Relaxed structures from a DFT study of In on Mo's site in MoSe2 (P63/mmc)

They can include metastable forms and reference structures, such as a clean host or a free molecule. Learned potentials proposed many of the starting structures, and made any amorphous part.

A periodic cell (InMo37Se76, charge -2, atomic moments summing to 0.9 μB), relaxed in r2SCAN+rVV10:
114
Lattice="-11.5687 -8.5875 0 -13.2214 5.725 0 -6.6107 0 -13.0926" pbc="T T T"
Se -16.375 -7.717 -11.515
Se -24.766 -4.778 -11.477
Se -21.465 -4.782 -11.459
Se -14.883 -4.78 -11.459
Se -18.177 -4.594 -11.524
Se -9.985 -1.957 -11.497
Se -26.38 -1.93 -11.494
Se -23.111 -1.911 -11.481
Se -16.52 -1.852 -11.498
Se -13.249 -1.923 -11.477
Se -19.839 -1.841 -11.493
Se -24.805 0.932 -11.477
Se -11.636 0.93 -11.494
Se -8.409 0.867 -11.487
Se -21.495 0.975 -11.479
Se -18.187 0.982 -11.476
Se -14.879 0.955 -11.487
Se -19.84 3.848 -11.452
Se -16.473 3.78 -11.497
Mo -14.748 -6.698 -9.816
In -18.131 -6.638 -9.816
Mo -26.414 -3.831 -9.817
Mo -23.12 -3.818 -9.818
Mo -13.23 -3.829 -9.817
Mo -19.87 -3.698 -9.818
Mo -16.479 -3.7 -9.817
Mo -24.76 -0.98 -9.817
Mo -11.607 -0.974 -9.817
Mo -8.376 -1.042 -9.817
Mo -21.48 -0.923 -9.818
Mo -18.176 -0.923 -9.818
Mo -14.888 -0.932 -9.818
Mo -23.171 1.892 -9.817
Mo -19.842 1.924 -9.817
Mo -16.509 1.904 -9.817
Mo -13.244 1.897 -9.817
Mo -10.037 1.875 -9.818
Mo -18.083 4.681 -9.817
Se -21.465 -4.781 -8.177
Se -14.883 -4.78 -8.175
Se -11.583 -4.793 -8.157
Se -23.11 -1.912 -8.155
Se -13.249 -1.923 -8.158
Se -21.494 0.975 -8.155
Se -18.187 0.982 -8.159
Se -19.839 3.848 -8.182
Se -13.197 3.81 -8.158
Se -16.374 -7.718 -8.119
Se -18.177 -4.594 -8.112
Se -9.984 -1.957 -8.138
Se -26.379 -1.93 -8.14
Se -16.521 -1.852 -8.137
Se -19.839 -1.842 -8.143
Se -11.635 0.93 -8.141
Se -8.408 0.869 -8.147
Se -14.878 0.955 -8.148
Se -16.473 3.78 -8.137
Se -18.178 -6.679 -4.942
Se -14.87 -6.679 -4.934
Se -11.567 -6.678 -4.925
Se -23.137 -3.814 -4.931
Se -19.835 -3.815 -4.936
Se -16.523 -3.816 -4.936
Se -13.219 -3.818 -4.931
Se -9.917 -3.818 -4.929
Se -21.486 -0.954 -4.93
Se -18.18 -0.954 -4.933
Se -14.872 -0.954 -4.931
Se -11.569 -0.955 -4.933
Se -8.263 -0.955 -4.938
Se -4.957 -0.955 -4.936
Se -19.832 1.909 -4.934
Se -16.526 1.909 -4.932
Se -13.222 1.911 -4.931
Se -9.917 1.91 -4.937
Se -14.874 4.773 -4.93
Mo -13.221 -7.633 -3.266
Mo -21.485 -4.77 -3.271
Mo -18.178 -4.769 -3.279
Mo -14.873 -4.77 -3.272
Mo -11.568 -4.77 -3.265
Mo -8.261 -4.771 -3.272
Mo -23.135 -1.908 -3.265
Mo -19.832 -1.908 -3.272
Mo -16.526 -1.909 -3.274
Mo -13.22 -1.909 -3.271
Mo -9.914 -1.907 -3.272
Mo -6.61 -1.907 -3.273
Mo -18.179 0.955 -3.273
Mo -14.873 0.955 -3.271
Mo -11.568 0.955 -3.273
Mo -8.263 0.954 -3.28
Mo -4.956 0.955 -3.278
Mo -16.526 3.818 -3.272
Mo -13.22 3.818 -3.271
Se -14.877 -6.679 -1.61
Se -11.568 -6.679 -1.602
Se -23.137 -3.818 -1.607
Se -19.83 -3.818 -1.614
Se -16.527 -3.817 -1.613
Se -13.223 -3.816 -1.607
Se -9.913 -3.815 -1.608
Se -6.61 -3.816 -1.611
Se -21.482 -0.953 -1.607
Se -18.178 -0.954 -1.613
Se -14.874 -0.954 -1.612
Se -11.567 -0.953 -1.612
Se -8.262 -0.952 -1.615
Se -4.958 -0.952 -1.613
Se -16.526 1.909 -1.612
Se -13.22 1.91 -1.61
Se -9.914 1.907 -1.616
Se -6.611 1.91 -1.62
Se -14.874 4.771 -1.607

A periodic cell (InMo17Se36, charge +1), relaxed in HSE06 with forces of up to 0.11 eV/Å left:
54
Lattice="9.916 0 0 4.958 8.5875 0 0 0 13.0926" pbc="T T T"
Se 8.301 6.705 1.533
Se 1.833 0.809 1.587
Se 4.989 0.937 1.591
Se 8.189 0.904 1.607
Se 6.621 3.817 1.644
Se 9.885 4.055 1.588
Se 4.963 6.678 1.641
Se 11.568 6.723 1.587
Se 3.262 3.793 1.671
Mo 3.421 1.825 3.276
Mo 6.535 1.891 3.272
In 10.015 1.974 3.27
Mo 4.961 4.769 3.274
Mo 8.185 4.948 3.275
Mo 11.558 4.921 3.273
Mo 6.716 7.476 3.272
Mo 9.923 7.64 3.273
Mo 13.176 7.565 3.274
Se 8.192 0.905 4.937
Se 3.263 3.794 4.878
Se 6.622 3.816 4.902
Se 4.964 6.678 4.905
Se 1.831 0.81 4.958
Se 4.993 0.936 4.957
Se 9.885 4.055 4.959
Se 8.301 6.705 5.014
Se 11.568 6.721 4.959
Se 3.318 1.914 8.184
Se 6.622 1.915 8.184
Se 9.929 1.915 8.182
Se 4.966 4.775 8.182
Se 8.271 4.777 8.185
Se 11.581 4.778 8.182
Se 6.62 7.639 8.187
Se 9.929 7.644 8.186
Se 13.234 7.641 8.183
Mo 1.669 0.965 9.82
Mo 4.975 0.967 9.819
Mo 8.281 0.966 9.818
Mo 3.32 3.826 9.818
Mo 6.623 3.827 9.818
Mo 9.932 3.828 9.817
Mo 4.972 6.687 9.818
Mo 8.278 6.69 9.818
Mo 11.587 6.69 9.818
Se 8.273 4.777 11.449
Se 3.318 1.915 11.454
Se 6.623 1.915 11.454
Se 9.929 1.917 11.454
Se 4.966 4.775 11.454
Se 11.581 4.779 11.453
Se 6.62 7.637 11.452
Se 9.931 7.64 11.451
Se 13.233 7.639 11.453

A periodic cell (InMo17Se36, net moment 1 μB), relaxed in HSE06 with forces of up to 0.10 eV/Å left:
54
Lattice="9.916 0 0 4.958 8.5875 0 0 0 13.0926" pbc="T T T"
Se 1.787 0.832 1.581
Se 4.956 0.936 1.602
Se 8.154 0.888 1.599
Se 9.88 4.004 1.584
Se 4.951 6.687 1.642
Se 8.284 6.698 1.555
Se 11.548 6.697 1.592
Se 3.28 3.805 1.659
Se 6.612 3.81 1.65
Mo 3.386 1.86 3.27
Mo 6.521 1.879 3.271
In 9.97 1.948 3.281
Mo 4.949 4.775 3.271
Mo 8.216 4.914 3.271
Mo 11.563 4.881 3.271
Mo 6.696 7.52 3.27
Mo 9.899 7.625 3.271
Mo 13.15 7.563 3.271
Se 4.956 0.935 4.939
Se 8.149 0.885 4.948
Se 3.28 3.804 4.882
Se 6.612 3.81 4.891
Se 4.952 6.687 4.9
Se 11.548 6.696 4.949
Se 1.792 0.828 4.964
Se 9.88 4.009 4.964
Se 8.284 6.698 4.986
Se 3.305 1.909 8.18
Se 6.61 1.908 8.18
Se 9.916 1.909 8.178
Se 4.956 4.77 8.178
Se 8.26 4.771 8.181
Se 11.569 4.771 8.178
Se 6.608 7.632 8.182
Se 9.917 7.636 8.182
Se 13.222 7.634 8.179
Mo 1.657 0.958 9.816
Mo 4.962 0.961 9.816
Mo 8.268 0.959 9.815
Mo 3.308 3.82 9.815
Mo 6.612 3.82 9.815
Mo 9.92 3.821 9.814
Mo 4.961 6.681 9.816
Mo 8.266 6.683 9.815
Mo 11.575 6.682 9.815
Se 8.261 4.769 11.449
Se 9.918 7.633 11.449
Se 3.305 1.909 11.452
Se 6.611 1.908 11.452
Se 9.916 1.909 11.452
Se 4.956 4.769 11.452
Se 11.569 4.771 11.451
Se 6.609 7.632 11.45
Se 13.221 7.634 11.451

A periodic cell (InMo17Se36, charge -1, net moment 2 μB), relaxed in HSE06:
54
Lattice="9.916 0 0 4.958 8.5875 0 0 0 13.0926" pbc="T T T"
Se 1.791 0.855 1.585
Se 4.971 0.933 1.581
Se 8.157 0.891 1.606
Se 9.9 3.999 1.581
Se 4.956 6.681 1.649
Se 8.286 6.699 1.577
Se 11.557 6.709 1.584
Se 3.274 3.8 1.671
Se 6.617 3.811 1.653
Mo 3.415 1.839 3.27
Mo 6.511 1.88 3.269
In 9.962 1.949 3.27
Mo 4.955 4.768 3.27
Mo 8.224 4.896 3.27
Mo 11.564 4.905 3.269
Mo 6.686 7.537 3.27
Mo 9.919 7.64 3.27
Mo 13.158 7.557 3.271
Se 8.157 0.89 4.934
Se 3.274 3.8 4.869
Se 6.618 3.811 4.886
Se 4.956 6.68 4.892
Se 1.792 0.854 4.954
Se 4.973 0.932 4.959
Se 9.9 3.998 4.959
Se 8.287 6.698 4.962
Se 11.556 6.707 4.956
Se 3.305 1.908 8.179
Se 6.611 1.908 8.179
Se 9.916 1.909 8.178
Se 4.956 4.77 8.177
Se 8.261 4.77 8.179
Se 11.569 4.77 8.178
Se 6.608 7.632 8.18
Se 9.916 7.635 8.181
Se 13.222 7.635 8.178
Mo 1.657 0.957 9.816
Mo 4.962 0.96 9.817
Mo 8.268 0.958 9.816
Mo 3.308 3.819 9.816
Mo 6.613 3.82 9.816
Mo 9.919 3.822 9.816
Mo 4.961 6.681 9.816
Mo 8.265 6.682 9.816
Mo 11.574 6.682 9.815
Se 3.304 1.908 11.454
Se 6.612 1.908 11.454
Se 9.916 1.909 11.454
Se 4.956 4.769 11.454
Se 8.261 4.769 11.452
Se 11.569 4.771 11.453
Se 6.609 7.632 11.453
Se 9.917 7.632 11.451
Se 13.222 7.633 11.453

A periodic cell (InMo17Se36, charge -2, net moment 1 μB), relaxed in HSE06 with forces of up to 0.10 eV/Å left:
54
Lattice="9.916 0 0 4.958 8.5875 0 0 0 13.0926" pbc="T T T"
Se 1.781 0.851 1.579
Se 4.956 0.94 1.598
Se 8.155 0.889 1.618
Se 6.603 3.818 1.65
Se 9.888 3.968 1.577
Se 8.287 6.684 1.581
Se 11.541 6.685 1.588
Se 3.286 3.813 1.66
Se 4.95 6.704 1.665
Mo 3.394 1.879 3.273
Mo 6.51 1.895 3.271
In 9.984 1.953 3.275
Mo 4.949 4.777 3.272
Mo 8.214 4.876 3.271
Mo 11.574 4.872 3.271
Mo 6.713 7.549 3.273
Mo 9.905 7.618 3.271
Mo 13.118 7.564 3.273
Se 4.957 0.938 4.945
Se 8.155 0.887 4.927
Se 3.286 3.814 4.883
Se 6.604 3.818 4.891
Se 4.95 6.703 4.881
Se 1.785 0.849 4.968
Se 9.888 3.968 4.967
Se 8.289 6.682 4.962
Se 11.54 6.683 4.955
Se 3.305 1.909 8.175
Se 6.611 1.908 8.175
Se 9.916 1.909 8.175
Se 4.956 4.772 8.174
Se 8.261 4.77 8.176
Se 11.568 4.77 8.175
Se 6.608 7.633 8.176
Se 9.915 7.636 8.178
Se 13.221 7.636 8.174
Mo 1.657 0.957 9.814
Mo 4.962 0.96 9.816
Mo 8.267 0.958 9.815
Mo 3.308 3.82 9.815
Mo 6.613 3.819 9.815
Mo 9.919 3.822 9.815
Mo 4.96 6.683 9.815
Mo 8.264 6.682 9.815
Mo 11.574 6.682 9.814
Se 3.304 1.908 11.456
Se 6.612 1.907 11.456
Se 9.916 1.908 11.454
Se 4.957 4.771 11.456
Se 8.261 4.769 11.454
Se 11.569 4.771 11.454
Se 6.609 7.633 11.454
Se 9.917 7.632 11.452
Se 13.22 7.635 11.455

A periodic cell (InMo17Se36, charge -3), relaxed in HSE06:
54
Lattice="9.916 0 0 4.958 8.5875 0 0 0 13.0926" pbc="T T T"
Se 1.767 0.866 1.577
Se 4.968 0.939 1.574
Se 8.161 0.892 1.589
Se 6.61 3.819 1.639
Se 9.901 3.973 1.569
Se 4.961 6.671 1.643
Se 8.278 6.693 1.601
Se 11.562 6.701 1.58
Se 3.283 3.802 1.651
Mo 3.404 1.861 3.261
Mo 6.504 1.893 3.258
In 9.947 1.934 3.262
Mo 4.948 4.761 3.26
Mo 8.234 4.857 3.258
Mo 11.575 4.876 3.259
Mo 13.162 7.545 3.263
Mo 6.665 7.558 3.263
Mo 9.922 7.638 3.26
Se 1.773 0.863 4.949
Se 4.971 0.938 4.946
Se 8.161 0.889 4.934
Se 3.281 3.804 4.869
Se 6.613 3.819 4.876
Se 9.9 3.967 4.947
Se 4.96 6.669 4.884
Se 8.28 6.69 4.92
Se 11.56 6.697 4.941
Se 3.306 1.907 8.16
Se 6.613 1.905 8.16
Se 9.917 1.91 8.161
Se 4.958 4.77 8.159
Se 8.262 4.769 8.162
Se 11.568 4.77 8.161
Se 6.608 7.631 8.161
Se 9.916 7.634 8.163
Se 13.223 7.636 8.158
Mo 1.658 0.954 9.801
Mo 4.963 0.959 9.804
Mo 8.268 0.957 9.803
Mo 3.308 3.818 9.803
Mo 6.613 3.817 9.803
Mo 9.919 3.823 9.805
Mo 4.96 6.681 9.803
Mo 8.264 6.681 9.803
Mo 11.575 6.681 9.802
Se 3.304 1.906 11.446
Se 6.614 1.906 11.448
Se 9.918 1.908 11.445
Se 4.958 4.769 11.447
Se 8.26 4.769 11.445
Se 11.57 4.771 11.445
Se 6.609 7.633 11.445
Se 9.918 7.632 11.443
Se 13.221 7.636 11.445

A periodic cell (InMo17Se36, charge -1), relaxed in HSE06 with forces of up to 0.11 eV/Å left:
54
Lattice="9.916 0 0 4.958 8.5875 0 0 0 13.0926" pbc="T T T"
Se 1.787 0.839 1.592
Se 4.942 0.949 1.616
Se 8.122 0.864 1.6
Se 3.32 3.833 1.646
Se 6.625 3.818 1.645
Se 9.892 3.977 1.599
Se 8.303 6.691 1.565
Se 11.543 6.67 1.592
Se 4.963 6.719 1.653
Mo 3.373 1.923 3.269
Mo 6.511 1.903 3.27
In 9.948 1.925 3.27
Mo 4.978 4.796 3.27
Mo 11.605 4.848 3.27
Mo 8.23 4.904 3.27
Mo 6.735 7.534 3.27
Mo 13.127 7.545 3.269
Mo 9.906 7.614 3.27
Se 1.787 0.838 4.947
Se 4.942 0.948 4.923
Se 8.123 0.864 4.938
Se 3.32 3.832 4.894
Se 6.625 3.817 4.895
Se 9.892 3.977 4.943
Se 4.963 6.719 4.887
Se 11.543 6.67 4.947
Se 8.304 6.69 4.975
Se 3.305 1.91 8.179
Se 6.61 1.908 8.178
Se 9.916 1.908 8.178
Se 4.958 4.771 8.178
Se 8.262 4.77 8.179
Se 11.569 4.77 8.178
Se 6.609 7.633 8.18
Se 9.917 7.637 8.181
Se 13.221 7.634 8.178
Mo 1.657 0.958 9.816
Mo 4.962 0.961 9.817
Mo 8.266 0.958 9.816
Mo 3.309 3.82 9.816
Mo 6.614 3.82 9.816
Mo 9.92 3.821 9.816
Mo 4.961 6.683 9.816
Mo 8.266 6.682 9.816
Mo 11.574 6.682 9.815
Se 3.304 1.909 11.455
Se 6.611 1.908 11.455
Se 9.916 1.908 11.454
Se 4.958 4.771 11.454
Se 8.262 4.769 11.452
Se 11.569 4.77 11.453
Se 6.61 7.633 11.453
Se 9.918 7.634 11.451
Se 13.221 7.633 11.454

A periodic cell (InMo17Se36, charge -1), relaxed in HSE06:
54
Lattice="9.916 0 0 4.958 8.5875 0 0 0 13.0926" pbc="T T T"
Se 1.792 0.85 1.581
Se 4.969 0.938 1.593
Se 8.163 0.894 1.607
Se 9.897 3.997 1.577
Se 8.287 6.694 1.575
Se 11.553 6.703 1.593
Se 3.279 3.804 1.665
Se 6.615 3.812 1.651
Se 4.954 6.688 1.65
Mo 3.4 1.846 3.27
Mo 6.523 1.883 3.269
In 9.973 1.952 3.27
Mo 4.957 4.771 3.27
Mo 8.225 4.892 3.27
Mo 11.56 4.888 3.269
Mo 6.696 7.538 3.27
Mo 9.913 7.636 3.27
Mo 13.154 7.567 3.27
Se 4.97 0.936 4.947
Se 8.164 0.893 4.933
Se 3.279 3.804 4.874
Se 6.616 3.811 4.888
Se 4.954 6.687 4.89
Se 11.553 6.701 4.946
Se 1.793 0.85 4.958
Se 9.897 3.996 4.963
Se 8.288 6.693 4.964
Se 3.305 1.909 8.179
Se 6.61 1.908 8.178
Se 9.916 1.908 8.178
Se 4.956 4.77 8.177
Se 8.261 4.77 8.18
Se 11.569 4.77 8.178
Se 6.608 7.632 8.18
Se 9.916 7.636 8.181
Se 13.221 7.634 8.178
Mo 1.657 0.957 9.816
Mo 4.961 0.96 9.817
Mo 8.266 0.957 9.816
Mo 3.308 3.819 9.816
Mo 6.612 3.819 9.816
Mo 9.919 3.821 9.816
Mo 4.96 6.681 9.816
Mo 8.265 6.682 9.816
Mo 11.574 6.682 9.816
Se 3.305 1.908 11.454
Se 6.611 1.908 11.454
Se 9.916 1.908 11.454
Se 4.956 4.77 11.455
Se 8.261 4.769 11.451
Se 11.569 4.77 11.453
Se 6.609 7.632 11.453
Se 9.918 7.633 11.451
Se 13.221 7.633 11.454

A periodic cell (InMo17Se36, net moment 3 μB), relaxed in HSE06:
54
Lattice="9.916 0 0 4.958 8.5875 0 0 0 13.0926" pbc="T T T"
Se 1.781 0.852 1.571
Se 4.969 0.942 1.603
Se 8.163 0.891 1.585
Se 6.617 3.815 1.648
Se 9.894 3.991 1.569
Se 4.958 6.683 1.647
Se 8.284 6.696 1.589
Se 11.56 6.699 1.6
Se 3.285 3.807 1.653
Mo 3.382 1.863 3.269
Mo 6.533 1.88 3.271
In 9.956 1.942 3.271
Mo 4.95 4.765 3.27
Mo 8.244 4.872 3.27
Mo 11.567 4.865 3.27
Mo 6.684 7.566 3.269
Mo 9.919 7.637 3.27
Mo 13.158 7.578 3.269
Se 4.967 0.941 4.936
Se 3.286 3.806 4.886
Se 6.617 3.815 4.892
Se 4.958 6.683 4.892
Se 11.561 6.699 4.939
Se 1.781 0.851 4.968
Se 8.161 0.892 4.955
Se 9.895 3.991 4.971
Se 8.285 6.695 4.95
Se 3.306 1.908 8.181
Se 6.61 1.907 8.18
Se 9.916 1.908 8.18
Se 4.956 4.77 8.179
Se 8.261 4.771 8.181
Se 11.569 4.771 8.18
Se 6.609 7.632 8.181
Se 9.916 7.634 8.182
Se 13.222 7.634 8.18
Mo 1.657 0.957 9.816
Mo 4.962 0.959 9.816
Mo 8.268 0.958 9.816
Mo 3.309 3.82 9.816
Mo 6.613 3.82 9.815
Mo 9.92 3.822 9.816
Mo 4.961 6.682 9.817
Mo 8.266 6.682 9.816
Mo 11.574 6.683 9.815
Se 3.305 1.908 11.453
Se 6.611 1.908 11.452
Se 9.916 1.909 11.452
Se 4.957 4.769 11.453
Se 8.261 4.77 11.45
Se 11.569 4.771 11.451
Se 6.61 7.632 11.451
Se 9.916 7.633 11.45
Se 13.221 7.633 11.452

A periodic cell (InMo17Se36, charge +1), relaxed in DD-RSH-CAM with forces of up to 0.10 eV/Å left:
54
Lattice="9.916 0 0 4.958 8.5875 0 0 0 13.0926" pbc="T T T"
Se 8.301 6.705 1.532
Se 1.836 0.806 1.579
Se 4.989 0.938 1.592
Se 8.187 0.903 1.6
Se 6.62 3.819 1.641
Se 9.884 4.059 1.58
Se 4.964 6.677 1.638
Se 11.57 6.722 1.588
Se 3.263 3.793 1.667
Mo 3.417 1.827 3.276
Mo 6.537 1.894 3.271
In 10.017 1.974 3.27
Mo 4.96 4.768 3.274
Mo 8.185 4.946 3.275
Mo 11.558 4.917 3.273
Mo 6.714 7.477 3.272
Mo 9.922 7.64 3.273
Mo 13.18 7.566 3.275
Se 8.19 0.904 4.944
Se 3.263 3.794 4.881
Se 6.621 3.817 4.905
Se 4.965 6.677 4.908
Se 1.834 0.807 4.965
Se 4.994 0.938 4.956
Se 9.884 4.06 4.967
Se 8.301 6.705 5.014
Se 11.569 6.721 4.958
Se 3.318 1.914 8.183
Se 6.622 1.915 8.183
Se 9.929 1.915 8.181
Se 4.966 4.775 8.181
Se 8.271 4.777 8.184
Se 11.581 4.778 8.181
Se 6.62 7.639 8.187
Se 9.929 7.644 8.185
Se 13.234 7.641 8.182
Mo 1.669 0.965 9.82
Mo 4.975 0.968 9.819
Mo 8.281 0.966 9.819
Mo 3.32 3.826 9.818
Mo 6.623 3.827 9.819
Mo 9.932 3.829 9.817
Mo 4.972 6.687 9.818
Mo 8.279 6.69 9.818
Mo 11.587 6.69 9.818
Se 8.273 4.776 11.45
Se 3.318 1.915 11.455
Se 6.623 1.915 11.454
Se 9.928 1.917 11.455
Se 4.966 4.774 11.455
Se 11.58 4.778 11.453
Se 6.62 7.637 11.453
Se 9.931 7.64 11.451
Se 13.233 7.639 11.454

A periodic cell (InMo17Se36, net moment 1 μB), relaxed in DD-RSH-CAM with forces of up to 0.10 eV/Å left:
54
Lattice="9.916 0 0 4.958 8.5875 0 0 0 13.0926" pbc="T T T"
Se 1.791 0.828 1.574
Se 4.957 0.937 1.601
Se 8.152 0.887 1.592
Se 6.612 3.81 1.649
Se 9.879 4.009 1.577
Se 4.952 6.686 1.64
Se 8.284 6.698 1.554
Se 11.549 6.697 1.591
Se 3.279 3.804 1.658
Mo 3.384 1.859 3.27
Mo 6.523 1.879 3.271
In 9.97 1.949 3.281
Mo 4.949 4.774 3.271
Mo 8.217 4.914 3.271
Mo 11.561 4.88 3.271
Mo 6.695 7.521 3.27
Mo 9.899 7.626 3.27
Mo 13.152 7.565 3.271
Se 4.957 0.936 4.94
Se 3.28 3.803 4.883
Se 6.612 3.81 4.893
Se 4.952 6.686 4.902
Se 1.796 0.824 4.971
Se 8.146 0.884 4.955
Se 9.879 4.014 4.971
Se 8.284 6.698 4.987
Se 11.549 6.696 4.95
Se 3.305 1.909 8.179
Se 6.61 1.908 8.179
Se 9.916 1.908 8.177
Se 4.956 4.77 8.178
Se 8.26 4.77 8.18
Se 11.569 4.771 8.178
Se 6.608 7.632 8.181
Se 9.916 7.636 8.182
Se 13.221 7.634 8.178
Mo 1.657 0.958 9.816
Mo 4.962 0.961 9.816
Mo 8.268 0.959 9.815
Mo 3.309 3.82 9.816
Mo 6.612 3.82 9.815
Mo 9.92 3.822 9.814
Mo 4.961 6.681 9.816
Mo 8.266 6.683 9.815
Mo 11.575 6.682 9.815
Se 8.261 4.769 11.45
Se 9.918 7.633 11.449
Se 3.304 1.909 11.453
Se 6.611 1.908 11.453
Se 9.916 1.909 11.453
Se 4.956 4.769 11.453
Se 11.569 4.771 11.451
Se 6.608 7.632 11.451
Se 13.221 7.633 11.452

A periodic cell (InMo17Se36, charge -1, net moment 2 μB), relaxed in DD-RSH-CAM:
54
Lattice="9.916 0 0 4.958 8.5875 0 0 0 13.0926" pbc="T T T"
Se 1.794 0.853 1.578
Se 4.972 0.933 1.58
Se 8.155 0.89 1.6
Se 9.9 4.003 1.574
Se 4.956 6.681 1.647
Se 8.286 6.699 1.576
Se 11.557 6.71 1.583
Se 3.274 3.799 1.671
Se 6.617 3.811 1.651
Mo 3.415 1.837 3.27
Mo 6.512 1.879 3.269
In 9.963 1.95 3.27
Mo 4.956 4.768 3.27
Mo 8.225 4.895 3.27
Mo 11.561 4.905 3.269
Mo 6.686 7.539 3.27
Mo 9.919 7.64 3.27
Mo 13.158 7.56 3.271
Se 8.155 0.888 4.94
Se 3.274 3.8 4.869
Se 6.618 3.81 4.888
Se 4.956 6.681 4.894
Se 1.795 0.852 4.961
Se 4.973 0.932 4.96
Se 9.9 4.001 4.966
Se 8.286 6.698 4.963
Se 11.557 6.708 4.956
Se 3.305 1.908 8.178
Se 6.611 1.908 8.178
Se 9.916 1.909 8.177
Se 4.956 4.769 8.176
Se 8.261 4.77 8.178
Se 11.568 4.77 8.177
Se 6.608 7.632 8.179
Se 9.915 7.635 8.18
Se 13.222 7.635 8.177
Mo 1.657 0.957 9.816
Mo 4.962 0.96 9.817
Mo 8.268 0.958 9.816
Mo 3.308 3.819 9.816
Mo 6.613 3.82 9.816
Mo 9.919 3.822 9.816
Mo 4.961 6.681 9.816
Mo 8.265 6.682 9.816
Mo 11.575 6.682 9.815
Se 3.304 1.908 11.455
Se 6.612 1.907 11.456
Se 9.916 1.908 11.455
Se 4.956 4.769 11.455
Se 8.261 4.769 11.453
Se 11.569 4.77 11.454
Se 6.608 7.632 11.454
Se 9.917 7.632 11.451
Se 13.221 7.633 11.454

A periodic cell (InMo17Se36, charge -2, net moment 1 μB), relaxed in DD-RSH-CAM with forces of up to 0.13 eV/Å left:
54
Lattice="9.916 0 0 4.958 8.5875 0 0 0 13.0926" pbc="T T T"
Se 1.784 0.849 1.572
Se 4.957 0.939 1.595
Se 8.155 0.888 1.611
Se 6.603 3.817 1.65
Se 9.888 3.972 1.57
Se 8.287 6.686 1.579
Se 11.542 6.688 1.585
Se 3.283 3.811 1.661
Se 4.95 6.704 1.664
Mo 3.395 1.871 3.272
Mo 6.511 1.891 3.271
In 9.985 1.953 3.275
Mo 4.947 4.776 3.272
Mo 8.217 4.879 3.271
Mo 11.569 4.879 3.271
Mo 6.712 7.55 3.273
Mo 9.906 7.618 3.271
Mo 13.117 7.566 3.273
Se 4.959 0.937 4.948
Se 8.155 0.886 4.934
Se 3.283 3.812 4.882
Se 6.604 3.817 4.891
Se 4.95 6.702 4.882
Se 1.789 0.846 4.975
Se 9.888 3.972 4.973
Se 8.289 6.683 4.963
Se 11.541 6.686 4.958
Se 3.305 1.909 8.174
Se 6.611 1.907 8.174
Se 9.916 1.909 8.174
Se 4.956 4.772 8.174
Se 8.261 4.77 8.175
Se 11.568 4.77 8.174
Se 6.608 7.632 8.175
Se 9.915 7.636 8.177
Se 13.221 7.636 8.172
Mo 1.658 0.957 9.814
Mo 4.962 0.961 9.816
Mo 8.267 0.958 9.815
Mo 3.308 3.82 9.815
Mo 6.613 3.819 9.815
Mo 9.919 3.822 9.815
Mo 4.96 6.683 9.815
Mo 8.264 6.681 9.815
Mo 11.574 6.682 9.814
Se 3.304 1.908 11.457
Se 6.612 1.907 11.457
Se 9.916 1.908 11.455
Se 4.957 4.77 11.457
Se 8.261 4.769 11.454
Se 11.568 4.77 11.455
Se 6.609 7.633 11.455
Se 9.917 7.632 11.453
Se 13.22 7.635 11.456

A periodic cell (InMo17Se36, charge -3), relaxed in DD-RSH-CAM:
54
Lattice="9.916 0 0 4.958 8.5875 0 0 0 13.0926" pbc="T T T"
Se 1.771 0.863 1.571
Se 4.968 0.938 1.571
Se 8.158 0.89 1.582
Se 6.611 3.819 1.639
Se 9.901 3.978 1.563
Se 4.961 6.672 1.643
Se 8.279 6.693 1.599
Se 11.562 6.702 1.578
Se 3.281 3.801 1.651
Mo 3.404 1.857 3.261
Mo 6.503 1.89 3.258
In 9.947 1.934 3.262
Mo 4.949 4.761 3.26
Mo 8.236 4.859 3.258
Mo 11.573 4.878 3.259
Mo 13.16 7.546 3.264
Mo 6.668 7.559 3.263
Mo 9.922 7.638 3.26
Se 4.971 0.937 4.949
Se 8.158 0.887 4.94
Se 3.28 3.803 4.869
Se 6.614 3.818 4.876
Se 4.96 6.67 4.885
Se 8.281 6.69 4.921
Se 11.56 6.698 4.944
Se 1.777 0.86 4.955
Se 9.9 3.972 4.953
Se 3.306 1.907 8.159
Se 6.613 1.905 8.16
Se 9.917 1.91 8.161
Se 4.958 4.77 8.157
Se 8.262 4.769 8.161
Se 11.568 4.77 8.16
Se 6.608 7.63 8.16
Se 9.916 7.634 8.163
Se 13.222 7.636 8.157
Mo 1.659 0.954 9.801
Mo 4.962 0.96 9.804
Mo 8.268 0.957 9.803
Mo 3.309 3.818 9.803
Mo 6.612 3.817 9.803
Mo 9.919 3.824 9.805
Mo 4.96 6.681 9.803
Mo 8.264 6.681 9.803
Mo 11.576 6.681 9.802
Se 3.304 1.906 11.447
Se 6.614 1.905 11.45
Se 9.918 1.908 11.445
Se 4.958 4.769 11.449
Se 8.259 4.769 11.445
Se 11.57 4.771 11.446
Se 6.609 7.633 11.446
Se 9.918 7.632 11.444
Se 13.221 7.636 11.446
